According to r²SCAN+rVV10, Ag2 Ge1 Te4 Zn1 (space group I-42m, tetragonal) has an enthalpy of formation of -0.15 eV/atom.
At the r²SCAN+rVV10 level, Ag3ZrS4 (space group P-43m) shows an enthalpy of formation of -0.54 eV/atom.
According to r²SCAN, Pd1 Pr1 Sb1 (space group P63/mmc, hexagonal) has an enthalpy of formation of -1.20 eV/atom.
At the r²SCAN+rVV10 level, C12H5CrF10O2P (space group P-1, triclinic) shows an enthalpy of formation of -0.85 eV/atom.
At the r²SCAN+rVV10 level, I6 K3 Sb1 (space group P21/c, monoclinic) shows an enthalpy of formation of -1.15 eV/atom.
At the r²SCAN level, Hf5 In6 Ti1 (space group Immm, orthorhombic) shows an enthalpy of formation of -0.26 eV/atom.
At the r²SCAN+rVV10 level, As1 Ba2 Sb1 (space group Cm, monoclinic) shows an enthalpy of formation of -1.20 eV/atom.
At the r²SCAN level, Mg1 Pd3 (space group Pmmn, orthorhombic) shows an enthalpy of formation of -0.46 eV/atom.
According to r²SCAN, Ba2 Cu1 Ge1 Pd6 (space group C2/m, monoclinic) has an enthalpy of formation of -0.51 eV/atom.
At the r²SCAN level, Cs1 K1 O4 Tc1 (space group P21/m, monoclinic) shows an enthalpy of formation of -1.83 eV/atom.
At the r²SCAN level, Y6GeC2S3 (space group C2/m) shows an enthalpy of formation of -1.54 eV/atom.
At the r²SCAN level, B2 Cs2 O7 U1 (space group C2/c, monoclinic) shows an enthalpy of formation of -2.79 eV/atom.
At the r²SCAN+rVV10 level, As1 Br4 Ra4 (space group C2/m, monoclinic) shows an enthalpy of formation of -1.95 eV/atom.
At the r²SCAN level, CuAsTeO6 (space group P-31c) shows an enthalpy of formation of -0.96 eV/atom.
At the r²SCAN+rVV10 level, Li2 Mg1 O6 Se2 (space group P-3, trigonal) shows an enthalpy of formation of -1.74 eV/atom.
At the r²SCAN level, Cu1 In1 S3 Sr1 (space group P21/m, monoclinic) shows an enthalpy of formation of -1.20 eV/atom.
At the r²SCAN+U+rVV10 level, I6 Li1 Mn2 (space group P-31m, trigonal) shows an enthalpy of formation of -0.83 eV/atom.
At the r²SCAN level, Pd4AuSn (space group C2/m) shows an enthalpy of formation of -0.34 eV/atom.
According to r²SCAN, Cu1 F9 Li2 Rb3 (space group P-3m1, trigonal) has an enthalpy of formation of -2.54 eV/atom.
At the r²SCAN level, Fe2Al (space group Immm) shows an enthalpy of formation of -0.15 eV/atom.
According to r²SCAN, SrMgAg2Al (space group I-4m2) has an enthalpy of formation of -0.23 eV/atom.
At the r²SCAN level, ThVN3 (space group P1) shows an enthalpy of formation of -1.49 eV/atom.
At the r²SCAN level, B1 H1 O3 Yb1 (space group P21/c, monoclinic) shows an enthalpy of formation of -2.49 eV/atom.
According to r²SCAN, Cu1 Zr2 (space group I4/mcm, tetragonal) has an enthalpy of formation of -0.11 eV/atom. Measurements on Cu1 Zr2 (I4/mmm) find a formation enthalpy of -32.85 kJ/mol (high-temperature calorimetry).